formula  symmetry  lab value  method  remark  highest-frequency Γ mode without LO–TO splitting [cm⁻¹]
ZrSe₂  R3̄m, no. 166  -  r²SCAN+rVV10  without LO-TO splitting  250
α-KB₃H₈  -  -  DFT-r2SCAN  without LO-TO splitting  2546
Ba3B2Se6  C2/m  -  r²SCAN+rVV10  without LO-TO splitting  739
C₁₈H₃₂MnN₂O₈P₂  P1̄, no. 2  -  r²SCAN+rVV10  without LO-TO splitting  3525
AlCl₃  C2/m, no. 12  -  r²SCAN+rVV10  without LO-TO splitting  448
CaB₂C₂  I4/mcm, no. 140  -  DFT-r2SCAN  without LO-TO splitting  1296
MoN₂  P6₃/mmc, no. 194  -  DFT-r2SCAN  without LO-TO splitting  1124
LaFeF₆  Fm3̄m, no. 225  -  r²SCAN+U  has imaginary modes; without LO-TO splitting  608
LiNO₃  R3̄c, no. 167  highest zone-centre phonon = 1385 cm⁻¹ (single crystal, polarized Raman spectroscopy)  DFT-r2SCAN  without LO-TO splitting  1406
Sr₂ZrTe₄  Pbam, no. 55  -  r²SCAN+rVV10  has imaginary modes; without LO-TO splitting  202
CrTi₂S₆  C2/m, no. 12  -  r²SCAN+rVV10  without LO-TO splitting  370
NaSiBO₄  P6₃, no. 173  -  DFT-r2SCAN  without LO-TO splitting  1127
Sr₃Co₂NbO₉  C2, no. 5  -  r²SCAN+U  without LO-TO splitting  828
Cd₄TeSeS₂  I4̄2m, no. 121  -  r²SCAN+rVV10  without LO-TO splitting  271
Rb₂Pb(SeO₄)₂  R3̄m, no. 166  -  DFT-r2SCAN  has imaginary modes; without LO-TO splitting  905
Li₂GaAlSe₄  I4̄, no. 82  -  DFT-r2SCAN  without LO-TO splitting  360
Sr₂AuScO₆  Fm3̄m, no. 225  -  DFT-r2SCAN  has imaginary modes; without LO-TO splitting  794
Sr₃CaIrO₆  R3̄c, no. 167  -  DFT-r2SCAN  without LO-TO splitting  614
PtVO4  I41md  -  DFT-r2SCAN  without LO-TO splitting  765
Rb₆OTe₂  P3̄m1, no. 164  -  r²SCAN+rVV10  without LO-TO splitting  270
Ag₅Co₂F₁₂  C2/m, no. 12  -  PBEsol+U  without LO-TO splitting  557
BaZnMnF₆  P312, no. 149  -  r²SCAN+U  has imaginary modes; without LO-TO splitting  428
C₆H₃Li₂N₃O₇  P2₁, no. 4  -  r²SCAN+rVV10  without LO-TO splitting  3197
Sr₄Ta₂O₉  P6₃/m, no. 176  -  DFT-r2SCAN  without LO-TO splitting  815